Calculated properties

ilmenite-type magnesium titanate by DFT-PBEsol -> calculated smallest direct gap 3.610 eV [lab value: band gap = 3.7 eV (geikielite)]
BN (P-6m2) by PBE0 -> calculated smallest direct gap 6.589 eV [lab value: BN (hexagonal layered, P63/mmc): smallest direct gap = 6.36 eV (film, 300 K, photocurrent excitation spectroscopy)]
zinc blende indium phosphide, external pressure of 6 GPa by DFT-PBEsol -> calculated smallest direct gap 0.964 eV [lab value: InP (cubic (-43m), F-43m) at ambient pressure: band gap = 1.35 eV]
3C-silicon carbide by GW (G₀W₀@PBE) -> calculated smallest direct gap 5.611 eV [lab value: smallest direct gap = 6.0 eV (cubic, 300 K)]
halite (sodium chloride), lattice parameters set to AgCl values by DFT-PBEsol -> calculated smallest direct gap 5.338 eV [lab value: unstrained NaCl (Fm-3m): band gap = 8.6 eV (298 K)]
LiBeP (P4/nmm) by PBE0@PBE -> calculated smallest direct gap 2.950 eV
wurtzite boron phosphide by r2SCAN+rVV10 -> calculated smallest direct gap 2.927 eV [lab value: BP (F-43m): smallest direct gap = 4.25 eV (film, photo- and electroreflectance)]
GaAl2NP2 (P3m1) by r2SCAN+rVV10 -> calculated smallest direct gap 0.515 eV
NaN3 (sodium azide) (R-3m), +1% [0001] uniaxial strain by DFT-r2SCAN -> calculated smallest direct gap 4.824 eV
akimotoite (MgSiO3) (R-3) by PBE0@PBE -> calculated smallest direct gap 8.823 eV [lab value: MgSiO3 (enstatite, Pbca): band gap = 8.8 eV (300 K, normal-incidence specular reflectance)]
vacancy-ordered double perovskite cesium hexachlorostannate by HSE06@PBE -> calculated smallest direct gap 4.034 eV [lab value: optical gap = 4.89 eV (powder, diffuse reflectance)]
CaF2 (calcium fluoride) (Fm-3m), +2% equibiaxial strain in (111) by GW (G₀W₀@PBE) -> calculated smallest direct gap 10.76 eV [lab value: unstrained CaF2 (Fm-3m): smallest direct gap = 12.1 eV (far-UV reflectance)]